compound; symmetry; system; expt.; functional; remark; result
PbCd3S4; Cm; -; -; DD-r2SCANH; -; "calculated widest gap in the density of states around EF 2.588 eV; calculated energy separation between the highest filled and lowest empty states 2.588 eV"
AlHfNi; P-62m, no. 189; Au dopant on a Ni site (Au_Ni) (6-fold site), site fraction 1/9; -; LAK; -; N(E) within ~0.4 eV of EF 0.379 states/eV per atom
AuSbTe; C2/c, no. 15; -; highest zone-centre phonon 159 cm⁻¹ (micro-Raman); PBEsol; "doubtful: it relaxed to a cell whose proportions differ from the given one's by over 8%; without LO-TO splitting"; maximum zone-center phonon frequency (no LO-TO splitting) 162 cm^-1
AsIn2S6SbSe2; P1, no. 1; -; -; vdW-DF-cx; doubtful: it includes the strain energy of another functional's geometry; mixing energy relative to InAsS3Se and InSbS3Se in the P1 structure 1.872 meV per atom
SbTeI; C2/m; Br substituting for Te, 1 in 12; -; optPBE-vdW; doubtful: it includes the strain energy of another functional's geometry; ΔE_sub -0.2 eV
Mo2Nb2O11; R-3m, no. 166; nanosheet, 1L; -; rVV10; -; calculated electronic band gap 2.3 eV
TiCoSi; P4/nmm; neutral Co vacancy, 24-atom cell; -; LDA; -; N(E) within ~0.4 eV of EF 0.794 states/eV per atom
HfTeSe4; C2/m; neutral Se vacancy (next to 2 Hf and 1 Te), 36-atom cell, from the pure elements; -; r2SCAN+rVV10+SOC; doubtful: it includes the strain energy of another functional's geometry; defect formation enthalpy ΔHf 1.8 eV
AsLa2Sb; P6_3/mmc, no. 194; (11-20) face, 11.0 Å slab; -; HISS; doubtful: the gap is so narrow that the bands may be crossed or inverted; calculated min. direct gap 0.356 eV
AsBr6Fr2Na; Fm-3m, no. 225; (110) face, 11.7 Å slab; -; r2SCAN+D3(BJ)+SOC; doubtful: it includes the strain energy of another functional's geometry; surface formation energy 0.2 J/m2
GeMgO6Sc2; R3, no. 146; neutral O self-interstitial (O_i), 40-atom simulation cell; -; DD-r2SCANH; -; "calculated widest gap in the density of states around EF 7.277 eV; calculated energy separation between the highest filled and lowest empty states 7.277 eV"
ErIr2Si2; I4/mmm, no. 139; -; ordered moment 8.76 μB (for Er, neutron diffraction and Mössbauer study); HSE06; -; "N(E) within ~0.2 eV of EF 0.232 states/eV per atom; spin polarisation in the vicinity of the Fermi level 4.44 %; maximum local spin moment 3.005 μB"
CaMg5Pt6; Cmmm, no. 65; -; -; PBEsol; -; E_form -0.8 eV per atom
Cu3MoTe4; P-43m, no. 215; Se dopant on a Te site (Se_Te), site fraction 1/16; -; HSE06; -; ΔE_sub -0.4 eV
RuAsSe; P21/c; (001) surface, 5.7 Å film; -; PBEsol; -; surface formation energy 1.0 J/m2
Ni2SbSn; P-6m2, no. 187; (11-20) face, 3.9 Å slab; -; vdW-DF; doubtful: it includes the strain energy of another functional's geometry; surface formation energy 0.7 J/m2